triclinic Co7Al11Ge in P-1, far pair
functional: HSE03
DOS within ~0.4 eV of EF: 0.234 states/eV per atom

Hf2Ti2VSe10 in C2/m, sheet, 2 layers
functional: r2SCAN+D3(BJ)
mean nearest-neighbour distance: 2.569 Å
distance between the outermost atomic planes: 9.464 Å
mean interlayer distance: 6.157 Å

tetragonal HfCrN in P4/nmm, (100)-oriented surface, 4.6 Å film
functional: PBEsol+SOC
remark: doubtful
magnetic moment per atom: 0.41 Bohr magnetons per atom

monoclinic In6GaP3Sb4 in Cm
functional: DFT (r2SCAN)
volume per atom: 29.8 Å³/atom

PdAl4Si in R-3m, (11-20) surface, 6.3 Å film
functional: mTASK
remark: doubtful
DOS within ~0.2 eV of EF: 0.293 states/eV per atom

tetragonal Ra2ZrO4 in I4/mmm
functional: DFT (r2SCAN)
volume per atom: 17.9 Å³/atom

trigonal Ba3Cu4P4 in P-3m1, neutral point defect B_i, 33-atom cell
functional: hybrid DFT (HSE06)
DOS within ~0.4 eV of EF: 0.203 states/eV per atom

tetragonal FeCo2Ni2 in I4mm
functional: rev-vdW-DF2
DOS within ~0.4 eV of EF: 1.157 states/eV per atom
spin polarization near the Fermi level: -48.25 %
largest atomic spin magnetic moment: 2.540 μ_B

orthorhombic Hf2TiSiO8 in Cmm2, neutral point defect V_O (site 3 of 4), 24-atom cell
functional: DFT (r2SCAN)
greatest distance moved by any host atom: 0.626 Å

D019 MoCo3, point defect Ag_Co, 1 in 18
functional: DFT (r2SCAN)
substitutional energy: 1.90 eV

orthorhombic SiO2 in Ibam, point defect Fe_Si (site 2 of 2), 1 in 12
functional: HLE17
net magnetic moment of the simulation cell (spin only): 3.99 μ_B
largest atomic spin magnetic moment: 3.484 μ_B

monoclinic GeO2, (001)-oriented surface, 7.0 Å film
functional: DFT-LDA
ionization energy: 8.01 eV

triclinic Mg13Ag2 in P-1, point defect Cu_Ag, 1 in 6
functional: hybrid DFT (HSE06)
DOS within ~0.4 eV of EF: 0.311 states/eV per atom

orthorhombic UCo2Si2 in Fmmm, neutral point defect V_U, 30-atom cell, from the pure elements
functional: DFT-LDA
E_form: 3.06 eV

monoclinic HfZrO4 in Pc, (010)-oriented surface, 15.1 Å film
functional: PBE0@PBE
computed band gap: 6.06 eV

Ti3CrN4 in Pmmm, neutral H interstitial, 32-atom cell
functional: DFT (r2SCAN)
remark: doubtful
net magnetic moment of the simulation cell (spin only): 9.478 μ_B

orthorhombic Bi2Al4O9 in Pbam, point defect Zn_Al (6-fold site), 1 in 8
functional: DFT (PBEsol)
substitutional energy: 6.03 eV

Li2SiTeO6 in R3, Ta substituting for Te, 1 in 7
functional: DFT (r2SCAN)
net magnetic moment of the simulation cell (spin only): 1 μ_B
largest atomic spin magnetic moment: 0.134 μ_B

monoclinic Co3Pt4Ni2 in C2/m, (001)-oriented surface, 15.0 Å film
functional: DFT (PBEsol)
E_vac − EF: 4.66 eV

tetragonal Sc2NbSi2 in P4/mbm, (101)-oriented surface, 13.0 Å film
functional: r2SCAN+SOC
DOS within ~0.2 eV of EF: 0.760 states/eV per atom

monoclinic SbNbO4 in C2/c
functional: MACE-MPA-0 (machine-learned potential)
volume per atom: 13.7 Å³/atom
expt.: SbNbO4 (Pna21): volume 13.47 Å³/atom (diffraction)

tetragonal Sc5In2Al in I4/mmm, (100)-oriented surface, 8.9 Å film
functional: DFT-LDA
E_vac − EF: 3.10 eV

orthorhombic Pb4SnSe2STe2 in Amm2
functional: DFT (PBEsol)
volume per atom: 29.6 Å³/atom

chalcopyrite ZnGeP2 in I-42d
functional: DFT (r2SCAN)
heat of formation: -0.29 eV per atom
expt.: formation enthalpy -96.7 kJ/mol

monoclinic BaAgZn2Ga in C2
functional: AM05
DOS within ~0.4 eV of EF: 0.507 states/eV per atom

Cd3Zn2S3Te2 in Cm, (010) surface, 8.3 Å film
functional: HISS
computed band gap: 3.03 eV

Mg3HgTe3Se in R3m
functional: DFT (PBEsol)
reciprocal of the direction-averaged inverse hole effective mass: 0.279 m0
arithmetic mean of the Voigt and Reuss shear moduli: 12.66 GPa
E_VRH: 34.18 GPa
highest Γ-point phonon frequency of the simulation cell: 284.6 cm-1
energy relative to the composition-weighted average of Mg3HgTe4 and Mg3HgSe4 in their P-43m forms: 8.289 meV/atom
Poisson's ratio (Hill): 0.350

monoclinic Sb4Se3 in C2/m, point defect Cl_Se (site 3 of 3), 1 in 18
functional: LAK
DOS within ~0.4 eV of EF: 0.218 states/eV per atom

tetragonal RhCo6 in I4/mmm
functional: DFT (PBEsol)
unit-cell parameter a: 2.520 Å
unit-cell parameter c: 24.18 Å

monoclinic V5Pd in C2/m
functional: SevenNet-0 (machine-learned potential)
volume per atom: 13.9 Å³/atom

trigonal Rh2In2Sn in P-3m1, (10-10)-oriented surface, 11.5 Å film
functional: r2SCAN+SOC
DOS within ~0.2 eV of EF: 0.544 states/eV per atom

cubic Zr4BN3 in Pm-3m
functional: DFT (r2SCAN)
unit-cell parameter a: 4.656 Å